Calculated properties

compound & symmetry & case & experiment & theory & result \\
\hline
silver aluminum sulfide (AgAlS₂) & P-4m2 & P = 0.5 GPa & AgAlS2 (chalcopyrite, I-42d) at ambient pressure: band gap 3.13 eV & LDA & calculated smallest direct gap 1.374 eV \\
ordered Mg₀.₈₇₅Cd₀.₁₂₅O & Cmmm & - & - & HSE06 & calculated smallest direct gap 5.174 eV \\
BaW2Se6 & C2/m & - & - & HSE06 & calculated smallest direct gap 1.038 eV \\
bismuth selenide (Bi₂Se₃) & P2₁/m & (100) in-plane biaxial strain of -4.5%, no out-of-plane cell relaxation & unstrained Bi2Se3 (rhombohedral alpha, R-3m): band gap 0.35 eV & r2SCANh+SOC & calculated smallest direct gap 0.912 eV; strain energy per atom 31.95 meV atom⁻¹; average in-plane stress (tensile positive) -3.913 GPa \\
GaAl₂Sb₃ & P3m1 & P = 2 GPa & - & RS-DDH & calculated smallest direct gap 1.096 eV \\
Y3GaAlSb5 & R3m & - & - & AM05 & calculated smallest direct gap 0.271 eV \\
LiTaN₂ & I-42d & - & - & MS-B86bl & calculated smallest direct gap 2.727 eV \\
ordered Hg₀.₄Zn₀.₆S & R3m & uniaxial [11-20] strain of +2% & - & LDA & calculated smallest direct gap 0.273 eV \\